formula & space group & case & functional & remark & result & experiment \\
\hline
KNa2SbS2Se2 & Fmm2 & - & MN15-L & doubtful & mean electron mass 0.95 electron masses & - \\
KTiF$_2$Cl$_2$ & P4/mmm & - & r²SCAN & - & net moment 0.17 μB per atom & - \\
Pt$_3$Mg & Cmmm & - & r²SCAN+SOC & - & energy of formation -0.54 eV per atom & Pt3Mg (Pm-3m): formation enthalpy -178 kJ/mol (powder, 298 K, solution calorimetry in tin) \\
La4Ir4NiPd & C2/m & - & GGA-PBEsol & - & theoretical band gap 0.00 eV & - \\
TiAg5 & P4/mmm & on the lattice of HfAg5 & GGA-PBEsol & - & density of states within about 0.2 eV of the Fermi level 0.635 states/eV per atom; spin polarisation near the Fermi level 0.38 %; largest spin moment on one atom 0.746 μB & - \\
In$_2$Ga$_4$PAs$_5$ & Pmm2 & - & HSE & - & longest distance from Ga to its first shell of neighbours 2.478 Å & - \\
Hf$_4$O & Pm$\bar{3}$m & - & HSE & doubtful: it includes the strain energy of another functional's geometry & energy of formation -1.04 eV per atom & - \\
TiNbO4 & I-4m2 & +1% uniaxial strain along [001] & SevenNet-0 (machine-learned potential) & - & lowest optical phonon at the zone centre (negative if imaginary) 80.92 cm⁻¹ & - \\